First-principles data

orthorhombic CaAgBi in Pnma | SevenNet-l3i5 (machine-learned potential) | highest zone-centre vibration of the computed cell: 141.2 cm⁻¹
orthorhombic CrCoP(001) slab in Pnma, 9.9 Å thick film | GGA-PBEsol | density of states within about 0.2 eV of the Fermi level: 0.889 states/eV per atom | spin polarisation near the Fermi level: 15.32 % | largest spin moment on one atom: 2.564 μB
cubic Ba2InSbO6 in Fm-3m, Ge_In, 1 in every 4 substituted | HSE | calculated widest gap near the Fermi level: 1.691 eV | calculated gap between filled and empty levels: 0.000 eV
ScAu2Si in Cmcm, (110) surface, 11.1 Å film | LDA | density of states within about 0.2 eV of the Fermi level: 0.548 states/eV per atom
tetragonal MgY2Cu2 in P4/mbm | GGA-PBEsol | volume: 20.8 Å³/atom; vs observed: volume = 21.76 Å³/atom (diffraction)
monoclinic Ca3V2O8 in C2/m, Hf_V, 1 in every 8 substituted | GGA-PBEsol | net spin moment of the cell: 1 μB | largest spin moment on one atom: 0.363 μB
orthorhombic In2Te(100) slab in Cmcm, 4.3 Å thick film | HSE | work function: 4.49 eV
α-CaF2, K_Ca, 25% K doping | mBJ | net spin moment of the cell: 1 μB | largest spin moment on one atom: 0.140 μB
tetragonal Zr3Mn2Au in P4/mmm | r²SCAN | elastic constant C33: 213.3 GPa | elastic constant C44: 35.67 GPa | Poisson's ratio (Hill average): 0.356
triclinic FeRh2Se4 in P-1, Al_Fe, 1 in every 4 substituted | r2SCAN+rVV10 (remark: doubtful: the moment doesn't fit the electron count, so bands are partly filled on this k-mesh) | net spin moment of the cell: 3.478 μB | largest spin moment on one atom: 3.264 μB
orthorhombic MgTi4N5(001) slab in Immm, 14.9 Å thick film | r²SCAN | mean distance to the nearest neighbour: 2.062 Å | distance between the film's outermost nuclei: 13.43 Å | shortest distance between two atoms: 1.955 Å
monoclinic Ti4VGe3 in C2/c, Mo_V, 1 in every 4 substituted | GGA-PBEsol | density of states within about 0.4 eV of the Fermi level: 0.851 states/eV per atom
ZrTiSn in P4/nmm, (101) surface, 10.6 Å film | r²SCAN | work function: 2.84 eV
tetragonal ordered Mg0.5Zn0.5O in I-42d, neutral V_O, 32-atom supercell at +0.75% (001) epitaxial strain | GGA-PBEsol | mean outward shift of the defect site's first shell of neighbours: -0.097 Å | largest shift of a host atom: 0.271 Å
orthorhombic KSrNb2O6 in Cmmm, Se_O (site 2 of 2), 1 in every 18 substituted | OFR2 | density of states within about 0.4 eV of the Fermi level: 0.198 states/eV per atom
tetragonal AuCu2Zn(100) slab in I-4m2, 7.5 Å thick film | GGA-PBEsol | work function: 4.66 eV
tetragonal CaMnAsH in P4/nmm | LDA | density of states within about 0.4 eV of the Fermi level: 0.587 states/eV per atom | spin polarisation near the Fermi level: -12.26 % | largest spin moment on one atom: 3.735 μB
trigonal Ta10Ga6C in P-31m, Si_Ga, 1 in every 12 substituted | r²SCAN | density of states within about 0.4 eV of the Fermi level: 0.399 states/eV per atom
monoclinic HfSn3S6Se2 in C2/m | HSE | calculated widest gap near the Fermi level: 1.184 eV | calculated gap between filled and empty levels: 1.184 eV
orthorhombic Ba3SrPBr5 in Imm2 | HSE | volume: 38.4 Å³/atom
pseudobrookite-type FeTi2O5(001) slab, 10.0 Å thick film | r2SCAN+rVV10 (remark: doubtful: it includes the strain energy of another functional's geometry) | surface energy: 1.40 J/m2
orthorhombic La5Ru2Sn in Fmmm, neutral Ru_La (site 3 of 3), 32 atoms per supercell | GGA-PBEsol | mean outward shift of the defect site's first shell of neighbours: -0.123 Å | largest shift of a host atom: 0.798 Å
trigonal Nb4WC2N3 in P3m1 | PET-OMat-S (machine-learned potential) | elastic constant C44: 139.1 GPa | Poisson's ratio (Hill average): 0.268
cubic ordered Ta0.75Nb0.25Mo in Im-3m | GGA-PBEsol | density of states within about 0.4 eV of the Fermi level: 0.726 states/eV per atom | elastic constant C12: 157.8 GPa | elastic constant C44: 76.18 GPa | highest zone-centre vibration of the computed cell: 251.2 cm⁻¹ | energy of mixing from Ta3Mo5 and Ta3Nb5 in the Im-3m structure: -45.91 meV/atom
ScAg5O9 in P1, middle pair | r²SCAN | interaction energy of the pair (negative for attraction): -0.068 eV
Pd2Ni in Immm, (010) surface, 9.2 Å film | r²SCAN | density of states within about 0.2 eV of the Fermi level: 1.062 states/eV per atom | spin polarisation near the Fermi level: -67.46 % | largest spin moment on one atom: 1.161 μB
chalcopyrite AgAlS2 in I-42d | HSE | calculated widest gap near the Fermi level: 3.193 eV | calculated gap between filled and empty levels: 3.193 eV; vs observed: band gap = 3.19 eV (the energy of the direct band-edge exciton, at 300 K, by thermoreflectance spectroscopy, on a single crystal)
cubic MgPtPdAl(110) slab in F-43m, 8.7 Å thick film | r²SCAN | mean distance to the nearest neighbour: 2.602 Å | distance between the film's outermost nuclei: 7.037 Å | shortest distance between two atoms: 2.550 Å
orthorhombic Ba4Ga3Ge in Pmm2, neutral V_Ge, 32 atoms per supercell | SOGGA11 | density of states within about 0.4 eV of the Fermi level: 0.874 states/eV per atom
cubic ordered Hf0.5Zr0.5Cr2 in F-43m, vanadium atom occupying a Cr lattice site, 1 in every 16 substituted | r²SCAN | substitution energy: -0.23 eV
FePd6Zn5 in C2/m, (100) surface, 13.0 Å film | PBEsol+DMFT | calculated band gap: 0.00 eV
SrZn2F6 in C2/m | HISS | calculated smallest direct gap: 8.355 eV